First-principles data

Crystal & Space group & System & measured & Method & Remark & Result \\
\hline
ThCo2H2 & P6/mmm & - & - & r2SCAN meta-GGA & - & wavenumber of the lowest-lying optical phonon at the Brillouin zone centre (negative if imaginary) 127.2 1/cm \\
MgIr2O4 & Fd-3m & +3% biaxial strain in the (001) plane & - & DFT (PBEsol) & - & wavenumber of the lowest-lying optical phonon at the Brillouin zone centre (negative if imaginary) 125.3 1/cm \\
potassium tungstate & C2/m & +1.6% (001) biaxial strain & - & PET-OMAD-S (machine-learned potential) & - & wavenumber of the lowest-lying optical phonon at the Brillouin zone centre (negative if imaginary) 26.02 1/cm \\
ordered Mg$_{0.5}$Zn$_{0.5}$O & R3m & - & - & DFT (PBEsol) & - & wavenumber of the lowest-lying optical phonon at the Brillouin zone centre (negative if imaginary) 115.9 1/cm; mean clamped-ion dielectric constant 3.867 \\
scandium niobate & P-4m2 & - & - & PET-OMat-S (machine-learned potential) & - & wavenumber of the lowest-lying optical phonon at the Brillouin zone centre (negative if imaginary) -130.4 1/cm \\
zinc-blende ZnO & - & -2% (111) biaxial strain & - & PBEsol+D3(BJ) & - & wavenumber of the lowest-lying optical phonon at the Brillouin zone centre (negative if imaginary) 420.6 1/cm \\
Sn2PtS5Se & Cm & - & - & SevenNet-0+D3(BJ) (machine-learned potential) & - & wavenumber of the lowest-lying optical phonon at the Brillouin zone centre (negative if imaginary) 49.90 1/cm \\
ordered Cd$_{0.5}$Hg$_{0.5}$Se & P-4m2 & (001) biaxial strain, ε$_{∥}$ = -4.5%, ε$_{⊥}$ = 0 & - & Stillinger-Weber (force field) & - & wavenumber of the lowest-lying optical phonon at the Brillouin zone centre (negative if imaginary) 83.85 1/cm \\
AgLi6BiO6 & R-3m & - & - & DFT (PBE) & - & wavenumber of the lowest-lying optical phonon at the Brillouin zone centre (negative if imaginary) -59.13 1/cm \\
ZrSnCa$_{2}$O$_{6}$ & Fm-3m & under 10 GPa & - & DFT (PBEsol) & - & wavenumber of the lowest-lying optical phonon at the Brillouin zone centre (negative if imaginary) -258.2 1/cm \\
WNiSi$_{4}$ & F222 & - & - & PET-OMat-S (machine-learned potential) & - & wavenumber of the lowest-lying optical phonon at the Brillouin zone centre (negative if imaginary) -123.0 1/cm \\
La2CoMnO6 & Fm-3m & - & - & PET-OMat-S (machine-learned potential) & - & wavenumber of the lowest-lying optical phonon at the Brillouin zone centre (negative if imaginary) -197.3 1/cm \\
Al$_{2}$In$_{3}$NP$_{4}$ & R3m & - & - & GFN1-xTB (tight binding) & - & wavenumber of the lowest-lying optical phonon at the Brillouin zone centre (negative if imaginary) 36.72 1/cm \\
1T-hafnium diselenide & P-3m1 & -1.6% (0001) biaxial strain & - & PBE+D3(BJ) & - & wavenumber of the lowest-lying optical phonon at the Brillouin zone centre (negative if imaginary) 91.76 1/cm \\
CoRuSi$_{2}$ & P4/mmm & - & - & PET-OMat-S (machine-learned potential) & - & wavenumber of the lowest-lying optical phonon at the Brillouin zone centre (negative if imaginary) 120.2 1/cm \\
Pb$_{2}$Cs$_{2}$Cl$_{3}$I$_{3}$ & P-4m2 & - & - & PBE+D3(BJ) & - & wavenumber of the lowest-lying optical phonon at the Brillouin zone centre (negative if imaginary) -63.80 1/cm \\
CdHgZn2S4 & P3m1 & +2% biaxial strain in the (10-10) plane & - & Stillinger-Weber (force field) & - & wavenumber of the lowest-lying optical phonon at the Brillouin zone centre (negative if imaginary) 34.80 1/cm \\
InGa5As6 & P3m1 & -3% uniaxial strain along [0001] & - & DFT (PBEsol) & - & wavenumber of the lowest-lying optical phonon at the Brillouin zone centre (negative if imaginary) 31.72 1/cm \\
SnHfS$_{4}$ & - & 2D sheet & - & PET-MAD-S 1.6 (machine-learned potential) & - & wavenumber of the lowest-lying optical phonon at the Brillouin zone centre (negative if imaginary) 58.28 1/cm \\
lithium arsenide & I4/mmm & in the Li$_{3}$Sb lattice & - & PET-OMAD-S (machine-learned potential) & - & wavenumber of the lowest-lying optical phonon at the Brillouin zone centre (negative if imaginary) 97.80 1/cm \\
Hg2CuP & Cmcm & - & - & PET-OMat-S (machine-learned potential) & doubtful: it relaxed to a cell whose proportions differ from the given one's by over 8% & wavenumber of the lowest-lying optical phonon at the Brillouin zone centre (negative if imaginary) -25.94 1/cm \\
TaZrSiGe & Pmmm & - & - & PET-OMAD-S (machine-learned potential) & - & wavenumber of the lowest-lying optical phonon at the Brillouin zone centre (negative if imaginary) -66.00 1/cm \\
Li3ScF2Cl4 & I4/mmm & - & - & PET-MAD-S 1.6 (machine-learned potential) & - & wavenumber of the lowest-lying optical phonon at the Brillouin zone centre (negative if imaginary) -138.4 1/cm \\
wurtzite aluminum antimonide & - & - & - & DFT (PBE) & - & wavenumber of the lowest-lying optical phonon at the Brillouin zone centre (negative if imaginary) 47.34 1/cm \\
In2SeS & - & sheet & - & r2SCAN meta-GGA & - & wavenumber of the lowest-lying optical phonon at the Brillouin zone centre (negative if imaginary) 41.71 1/cm \\
AlInPAs & R3m & -1.5% (0001) biaxial strain & - & GFN1-xTB (tight binding) & - & wavenumber of the lowest-lying optical phonon at the Brillouin zone centre (negative if imaginary) -25.49 1/cm \\
MgCd2MnS4 & Pm & - & - & DFT (PBEsol) & - & wavenumber of the lowest-lying optical phonon at the Brillouin zone centre (negative if imaginary) 41.62 1/cm \\
germanium monosulfide & R3m & -4.5% (0001) biaxial strain & - & DFT (PBEsol) & - & wavenumber of the lowest-lying optical phonon at the Brillouin zone centre (negative if imaginary) 154.2 1/cm \\
elpasolite (dipotassium sodium hexafluoroaluminate) & - & (111) biaxial strain, ε$_{∥}$ = +2%, ε$_{⊥}$ = 0 & unstrained K2NaAlF6 (Fm-3m): refractive index = 1.376 (at 589 nm) & DFT (PBEsol) & - & wavenumber of the lowest-lying optical phonon at the Brillouin zone centre (negative if imaginary) 24.52 1/cm; mean clamped-ion dielectric constant 1.999; direction-averaged n(0) 1.414; Δn (n$_{e}$ − n$_{o}$) 0.000 \\
SnGeO4 & Cmmm & - & - & DFT (PBEsol) & - & wavenumber of the lowest-lying optical phonon at the Brillouin zone centre (negative if imaginary) 116.3 1/cm \\
Ga$_{3}$InTeSe$_{3}$ & P3m1 & - & - & r2SCAN+D4 & - & wavenumber of the lowest-lying optical phonon at the Brillouin zone centre (negative if imaginary) 16.37 1/cm \\
WMo & Cmmm & +3% biaxial strain in the (010) plane & - & CHGNet 0.3.0 (machine-learned potential) & - & wavenumber of the lowest-lying optical phonon at the Brillouin zone centre (negative if imaginary) 59.84 1/cm \\